Simulation summary

L12 Fe<sub>3</sub>Ge, Hf substituting for Fe, 1 out of 24; DFT (r2SCAN); lattice constant a 3.695 Å; mean distance from the doped site to its 12 nearest neighbours 2.708 Å; change in volume per atom 2.418 %
L21 NbCo<sub>2</sub>Al; DFT (r2SCAN); lattice constant a 5.935 Å [measured: a = 5.94 Å]
tungsten digermanide (WGe<sub>2</sub>) (space group #139), Ni substituting for Ge, 25% Ni substitution; DFT (r2SCAN); lattice constant a 3.255 Å; lattice constant c 8.219 Å; mean distance from the doped site to its 10 nearest neighbours 2.684 Å; change in volume per atom -3.628 %
La<sub>4</sub>AsTe<sub>3</sub> (space group #65), Cl substituting for Te (site 2 of 2), 1 out of 12; DFT (r2SCAN); lattice constant a 9.114 Å; lattice constant b 12.79 Å; lattice constant c 4.485 Å; mean distance from the doped site to its 6 nearest neighbours 3.129 Å; change in volume per atom -1.528 %
Hg3AsS4Br (space group P63mc); DFT-PBEsol; lattice constant a 7.442 Å; lattice constant c 9.294 Å [measured: a = 7.437, c = 9.347 Å (single crystal, 293 K, single-crystal X-ray diffraction)]
Rh (space group Fm-3m), Ni substituting for Rh, 1 in 27; DFT (r2SCAN); lattice constant a 3.795 Å; mean distance from the doped site to its 12 nearest neighbours 2.673 Å; change in volume per atom -0.710 %
Ba2MgGe2O7 (space group P-421m), In substituting for Ge, 1 in 4; DFT (r2SCAN); lattice constant a 8.452 Å; lattice constant c 5.626 Å; mean distance from the doped site to its 4 nearest neighbours 2.038 Å; change in volume per atom 2.700 %
Fr2NaRhF6 (space group #225), S substituting for F, 1 out of 18; DFT (r2SCAN); lattice constant a 8.975 Å; mean distance from the doped site to its nearest neighbour 2.195 Å; change in volume per atom 3.807 %